{"compound": "CdAlAsS", "space_group": "Pmn21", "method": "DFT-r2SCAN", "hydrogenic donor ionization energy ED [meV]": 22.6, "donor Bohr radius [Å]": 31.9, "total (electronic + ionic) dielectric constant ε0 for screening of a point charge": 9.9}
{"compound": "Ca6HfS8", "space_group": "Fm-3m, no. 225", "method": "DFT-r2SCAN", "shear modulus μ [GPa]": 38, "E-modulus [GPa]": 92}
{"compound": "RhGeRuTe3", "space_group": "P21, no. 4", "system": "(100) facet", "method": "r2SCAN+rVV10", "surface energy per unit area [J/m²]": 0.96}
{"compound": "Pd12Cu3Sn4", "space_group": "P63/m, no. 176", "system": "(0001) facet, slab: large", "method": "RPBE", "H adsorption energy (RPBE) [eV]": -0.33, "S adsorption energy (RPBE) [eV]": -1.05, "DFT-RPBE ΔΔE_ads(H − S) [eV]": 0.72}
{"compound": "NaBa5GeBiO2", "space_group": "Pnnm, no. 58", "system": "(141) facet", "method": "DFT-r2SCAN", "surface energy per unit area [J/m²]": 0.47}
{"compound": "Mn2Co2NiRhSn2", "space_group": "P-4m2, no. 115", "method": "DFT-r2SCAN", "calculated density [g/cm³]": 9.23, "E_compound − E_competing phases [meV per atom]": -3, "cohesive energy (E_coh) [eV/atom]": 4.36, "density of states at the Fermi level [per eV per atom]": 0.20}
{"compound": "NaF2", "space_group": "Pnnm", "method": "r2SCAN+rVV10", "maximum on-site magnetic moment [μB]": 0.48, "saturation magnetic polarisation Js [T]": 0.30, "energetic preference for ferromagnetism over the lowest-lying alternative ordering [meV per magnetic atom]": 2}
{"compound": "Cu12Hg5BeSn6Se18S6", "space_group": "P1, no. 1", "method": "HSEsol", "atomic volume [Å³/atom]": 22.7}
{"compound": "Ca6MgCu22", "space_group": "I4mm, no. 107", "method": "DFT-r2SCAN", "E_f [eV/atom]": -0.06}
{"compound": "hollandite TiO2", "method": "r2SCAN+U", "E_f [eV/atom]": -3.24, "measured": "TiO2 (P42/mnm): formation enthalpy -943.9 kJ/mol (298 K, CODATA review of thermochemical data)"}
{"compound": "V2W2O11", "space_group": "P-1, no. 2", "method": "DD-r2SCANH with spin-orbit coupling", "calculated band gap Eg [eV]": 2.74}
{"compound": "Nb7Ru6B8", "space_group": "P6/m, no. 175", "system": "neutral Nb vacancy", "method": "DFT-r2SCAN", "vacancy-induced change in total magnetic moment [μB]": 0.00}
{"compound": "Hf9N8Te8", "space_group": "R-3m", "method": "DFT-r2SCAN", "bulk modulus K [GPa]": 93}
{"compound": "NiCu16ZnGe6", "space_group": "Pm, no. 6", "method": "DFT-HSE06", "calculated density [g/cm³]": 8.53, "E_compound − E_competing phases [meV per atom]": 26}
{"compound": "CdCN2", "space_group": "R-3m, no. 166", "method": "DFT-r2SCAN", "atomic volume [Å³/atom]": 13.2, "measured": "volume 13.10 Å³/atom (diffraction)"}
{"compound": "Pb3TiO6", "space_group": "Cmc21, no. 36", "method": "DFT-HSE06", "calculated band gap Eg [eV]": 1.96}